Computed values

Within PBE+D3, Pb7Bi4Se13 [C2/m] is found to have a formation energy of -0.5 eV/atom.
In the lab, RbBr (Fm-3m) shows a formation enthalpy of -389.1 kJ/mol (B1, 298 K). Within rVV10, rock-salt RbBr [Fm-3m] is found to have a formation energy of -1.8 eV/atom.
Measurements on MnO (Fm-3m) find a formation enthalpy of -92 kcal/mol (manganosite, 298 K). Within RPBE, B1 manganous oxide is found to have a formation energy of -1.2 eV/atom.
Within r2SCAN, NaBaP3O9 [#19] is found to have a formation energy of -2.6 eV/atom.
Experiment gives MgS (Fm-3m) a formation enthalpy of -346 kJ/mol (298.15 K). Within PBEsol, zinc-blende magnesium monosulfide is found to have a formation energy of -1.4 eV/atom.
Within HSE06, corrected for spin-orbit coupling, SnP2S6 [#146] is found to have a formation energy of -0.3 eV/atom.
Experiment gives CuFe2O4 (phase not stated) a formation enthalpy of -966.5 kJ/mol (298 K). inverse spinel cupric ferrite [#74] was studied in B3LYP, where its formation energy equals -1.5 eV/atom.
Measurements on BaTiO3 (P4mm) find a formation enthalpy of -1659.8 kJ/mol (298 K). Within r2SCAN, cubic perovskite barium metatitanate is found to have a formation energy of -3.4 eV/atom.
Experiment gives Bi2Se3 (R-3m) a formation enthalpy of -33.9 kcal/mol, or -0.294 eV/atom (298 K, vapour pressure). Within LAK, paraguanajuatite (dibismuth triselenide) is found to have a formation energy of -0.3 eV/atom.
Within BLYP, LiYbW2O8 [#13] is found to have a formation energy of -2.6 eV/atom.
caesium manganese bromide [#194] was studied in r2SCAN+U+rVV10, where its formation energy equals -1.6 eV/atom.
Experiment gives CuSO4 (Pnma) a formation enthalpy of -771.4 kJ/mol (orthorhombic). cupric sulfate [#62] was studied in BEEF-vdW, where its formation energy equals -1.0 eV/atom.
In experiments on Y5Pb3 (P63/mcm), the formation enthalpy is -518.4 kJ/mol (high-temperature direct synthesis calorimetry). Within HSE06+D3, Y5Pb3 [#193] is found to have a formation energy of -0.8 eV/atom.
When LaAlO3 (R-3c) is measured, the formation enthalpy is -1801.6 kJ/mol (perovskite, 298 K). Within r2SCAN0, rhombohedral lanthanum aluminium oxide [#167] is found to have a formation energy of -3.7 eV/atom.
Experiment gives MnSn2 (I4/mcm) a formation enthalpy of -27.4 kJ/mol (tetragonal, 298 K). manganese distannide [#140] was studied in r2SCAN, where its formation energy equals 0.0 eV/atom.
Experiment gives CsI (Pm-3m) a formation enthalpy of -337 kJ/mol (298 K). CsCl-type CsI [Pm-3m] was studied in HSEsol, where its formation energy equals -1.7 eV/atom.
Experimentally, FeSO4·H2O (C2/c) has a formation enthalpy of -1243.7 kJ/mol for FeSO4(H2O) (298 K). Within r2SCAN, szomolnokite (FeSO4·H2O) [C2/c] is found to have a formation energy of -1.4 eV/atom.
Experimentally, H4B2O4 (phase not stated) has a formation enthalpy of -1410 kJ/mol, or -1.461 eV/atom (single crystal, 298.15 K, solution reaction calorimetry). tetrahydroxydiborane [#14] was studied in r2SCAN, where its formation energy equals -1.4 eV/atom.
As measured, OsSi (P213) has a formation enthalpy of -65.2 kJ/mol (298 K). Within PBE, FeSi-type OsSi [P213] is found to have a formation energy of -0.3 eV/atom.
Measurements on K2Si4O9 (β) find a formation enthalpy of -4330.4 kJ/mol (298 K). Within revPBE, potassium tetrasilicate [#176] is found to have a formation energy of -2.4 eV/atom.
Within LAK, Pd2ZrGa [#225] is found to have a formation energy of -0.6 eV/atom.
Ag5SbS4 [#36] was studied in HSE06, where its formation energy equals -0.2 eV/atom.
In experiments on CeN (Fm-3m), the formation enthalpy is -326.6 kJ/mol (298 K). Within PBEsol, rock-salt cerium(III) nitride is found to have a formation energy of -1.6 eV/atom.
In experiments on GdAlO3 (Pnma), the formation enthalpy is -1785 kJ/mol (perovskite, 298 K). Within r2SCAN+D4, gadolinium orthoaluminate perovskite is found to have a formation energy of -3.6 eV/atom.
Within optB86b-vdW, β-lithium metagallate is found to have a formation energy of -2.1 eV/atom.
Experimentally, FeB (Pnma) has a formation enthalpy of -73 kJ/mol (quoted from thermochemical reference data). β-FeB [Pnma] was studied in r2SCAN+D3, where its formation energy equals -0.3 eV/atom.
Measurements on InSe (R3m) find a formation enthalpy of -118 kJ/mol (rhombohedral, 298 K). rhombohedral indium(II) selenide was studied in PBE, where its formation energy equals -0.5 eV/atom.
Within LAK, HoPt3 [#221] is found to have a formation energy of -1.1 eV/atom.
Measurements on Mg2Sn (Fm-3m) find a formation enthalpy of -18.3 kcal/mol (298 K). antifluorite dimagnesium stannide [#225] was studied in LAK, where its formation energy equals -0.1 eV/atom.
Within PBEsol, Mn3Ta2O8 [#88] is found to have a formation energy of -2.1 eV/atom.
Experimentally, ZrZn2 (Fd-3m) has a formation enthalpy of -148 kJ/mol (298 K). Within r2SCANh, C15 ZrZn2 [#227] is found to have a formation energy of -0.4 eV/atom.
Within r2SCAN+D4, Tl2Cu2SnS4 [Ibam] is found to have a formation energy of -0.4 eV/atom.